LDA gives Al7As3Bi4 in #160 (remark: doubtful: it includes the strain energy of another functional's geometry) a heat of formation of -0.11 eV/atom.

RPA@r²SCAN gives In3BN2P2 in P3m1 a heat of formation of 0.01 eV/atom.

LDA predicts that MnCa2I6 in #148 has a heat of formation of -1.50 eV/atom.

LAK gives HfLa2SrO6 in #148 a heat of formation of -3.70 eV/atom.

HSE06 gives Bi2CaSiO6 in #146 (remark: doubtful: it includes the strain energy of another functional's geometry) a heat of formation of -1.97 eV/atom.

PBEsol predicts that InCuMgTe3 in #8 has a heat of formation of -0.40 eV/atom.

LDA gives Pt3Re in #194 (remark: doubtful: it includes the strain energy of another functional's geometry) a heat of formation of 0.02 eV/atom.

SG4 predicts that Sc5PSe4 in #87 has a heat of formation of -1.68 eV/atom.

r2SCAN predicts that InAl3P3As in Pmm2 has a heat of formation of -0.61 eV/atom.

BEEF-vdW predicts that InPd2 in #12 has a heat of formation of -0.50 eV/atom. Measurements on InPd2 (Pnma) find a formation enthalpy of -181.2 kJ/mol (powder, 320 K, liquid-tin solution calorimetry).

PBEsol predicts that ordered Al0.5In0.5S in #160 has a heat of formation of -0.80 eV/atom.

HSE06 predicts that SnAgU in #194 (remark: doubtful: it includes the strain energy of another functional's geometry) has a heat of formation of -0.26 eV/atom.

r2SCAN gives Fe5Sc in #191 a heat of formation of 0.00 eV/atom.

PET-OMAD-S (machine-learned potential) gives ordered AlSe0.2S0.8 in #71 a heat of formation of -0.57 eV/atom.

r²SCAN+rVV10 gives manganese disulphide in #166 (remark: doubtful: it includes the strain energy of another functional's geometry) a heat of formation of -0.85 eV/atom. Experiment gives MnS2 (Pa-3) a formation enthalpy of -223.9 kJ/mol (298 K).

PET-OMat-S (machine-learned potential) predicts that Mn2Ga3 in P-3m1 has a heat of formation of -0.11 eV/atom.

r²SCAN+rVV10 gives Rh5CrV2 in #44 (remark: doubtful) a heat of formation of -0.31 eV/atom.

PBEsol gives ScHg2RbTe4 in #23 a heat of formation of -0.57 eV/atom.

r2SCAN predicts that Nb2Ti2C3 in #12 has a heat of formation of -0.87 eV/atom.

PBEsol predicts that Zn3CaO4 in #8 has a heat of formation of -1.80 eV/atom.

r2SCAN gives Y3PdCd2 in P4/mmm a heat of formation of -0.58 eV/atom.

PET-OMat-S (machine-learned potential) gives Mn3CrMo4 in #123 a heat of formation of 0.10 eV/atom.

PBEsol gives MnNiAl2 in P4/mmm a heat of formation of -0.46 eV/atom.

MACE-MPA-0 (machine-learned potential) predicts that NbRb2Br6 in #12 has a heat of formation of -1.49 eV/atom.

PBEsol gives In4AuIrBa2 in #38 a heat of formation of -0.47 eV/atom.

HSE06 gives BiFePb2O6 in #225 (remark: doubtful: it includes the strain energy of another functional's geometry) a heat of formation of -1.05 eV/atom.

r2SCAN predicts that NiOsSc2 in #123 has a heat of formation of -0.52 eV/atom.

r2SCAN gives Cr2NbZrGe2 in #99 a heat of formation of -0.29 eV/atom.

r2SCAN predicts that Pd4Au4Ge in #139 has a heat of formation of -0.11 eV/atom.

MACE-MPA-0+D3(BJ) (machine-learned potential) gives La2CaO4 in #227 a heat of formation of -3.42 eV/atom.

PET-OMAD-S (machine-learned potential) gives Zn2Hg2CdS5 in #20 a heat of formation of -0.52 eV/atom.

vdW-DF2 predicts that ZrTi5 in #38 (remark: doubtful: it includes the strain energy of another functional's geometry) has a heat of formation of 0.05 eV/atom.